Calculated properties

LDA run on HfPtSSe₃ (Pm), 2D form, 1-layer slab (remark: doubtful: it includes the strain energy of another functional's geometry) finished: E_form = -0.8 eV atom⁻¹
PBEsol+D3(BJ) run on ordered SnS₀.₅Se₁.₅ (Pm), 2D form, 1-layer slab (remark: doubtful: it includes the strain energy of another functional's geometry) finished: E_form = -0.3 eV atom⁻¹
PBEsol run on ordered PbS₀.₅Se₀.₅ (P4/nmm) finished: E_form = -0.5 eV atom⁻¹
r2SCAN run on Cu₅Ag₃ (I4/mmm) finished: E_form = 0.1 eV atom⁻¹
PBEsol run on LuAlO₃ (R3c) finished: E_form = -3.3 eV atom⁻¹
PET-OMAD-S (machine-learned potential) run on zinc-blende CdSe finished: E_form = -0.6 eV atom⁻¹; vs experiment: CdSe (P63mc): formation enthalpy -144.8 kJ/mol
SevenNet-0 (machine-learned potential) run on Sb4Te5Se (Cm) finished: E_form = -0.2 eV atom⁻¹
LDA run on InVO₃ (R3c) (remark: doubtful: it includes the strain energy of another functional's geometry) finished: E_form = -2.2 eV atom⁻¹
RPBE run on PtPdSi2 (Pmn21) (remark: doubtful: it includes the strain energy of another functional's geometry) finished: E_form = -0.5 eV atom⁻¹
SevenNet-0 (machine-learned potential) run on GeSi₂ (C2/m) finished: E_form = 0.0 eV atom⁻¹
PBE run on HfZr2SnO8 (P-42m) finished: E_form = -3.0 eV atom⁻¹
PET-OMat-S+D3(BJ) (machine-learned potential) run on InAlS₃ (R3c) finished: E_form = -0.9 eV atom⁻¹
LDA run on MnP-type PtSi (remark: doubtful: it includes the strain energy of another functional's geometry) finished: E_form = -0.7 eV atom⁻¹; vs experiment: formation enthalpy -120 kJ/mol (298.15 K)
PBEsol run on Cs₂BiSbO₄ (C2) (remark: doubtful: it includes the strain energy of another functional's geometry) finished: E_form = -1.5 eV atom⁻¹
RPBE run on Rb2SnF6 (P-3m1) (remark: doubtful: it includes the strain energy of another functional's geometry) finished: E_form = -2.6 eV atom⁻¹
PBE run on Ta₃In (Fm-3m) finished: E_form = 0.2 eV atom⁻¹
PBEsol run on ordered ZnS₀.₅Se₀.₅ (R3m) finished: E_form = -0.7 eV atom⁻¹
WC run on CsRb₃Ga₄S₈ (C2) (remark: doubtful: it includes the strain energy of another functional's geometry) finished: E_form = -1.0 eV atom⁻¹
PBEsol run on IrCo₆ (C2/m) finished: E_form = 0.0 eV atom⁻¹
PBEsol run on SrCaSn (Pnma) finished: E_form = -0.7 eV atom⁻¹
LDA run on ordered Al₀.₇₅In₀.₂₅ (I4/mmm) (remark: doubtful: it includes the strain energy of another functional's geometry) finished: E_form = 0.1 eV atom⁻¹
BLYP run on Ba₂SrCaTi₄O₁₂ (I4/mmm) finished: E_form = -3.2 eV atom⁻¹
PBE run on MgAu₂PbSn₂ (R3m) (remark: doubtful: it includes the strain energy of another functional's geometry) finished: E_form = -0.2 eV atom⁻¹
LDA run on YSc₂Al₂N₅ (Immm) (remark: doubtful: it includes the strain energy of another functional's geometry) finished: E_form = -2.0 eV atom⁻¹
LDA run on Ta₂PdS₆ (C2/m) finished: E_form = -1.1 eV atom⁻¹
LDA run on Ta₃Nb₄W (Pmmm) finished: E_form = 0.0 eV atom⁻¹
rev-vdW-DF2 run on NiSO (R3m), sheet, 1 layer finished: E_form = -0.4 eV atom⁻¹
MACE-MPA-0 (machine-learned potential) run on NaLi₃Cu₄O₄ (Imm2) finished: E_form = -1.2 eV atom⁻¹
LDA run on marcasite-type NiSb₂ (remark: doubtful: it includes the strain energy of another functional's geometry) finished: E_form = -0.2 eV atom⁻¹; vs experiment: formation enthalpy -74.1 kJ/mol (ε)
WC run on MnCo2 (P-3m1) finished: E_form = 0.1 eV atom⁻¹
PBEsol run on AuTlGa (Imma) (remark: doubtful: it includes the strain energy of another functional's geometry) finished: E_form = 0.0 eV atom⁻¹
AM05 run on CaAgAs (P-62m) finished: E_form = -0.8 eV atom⁻¹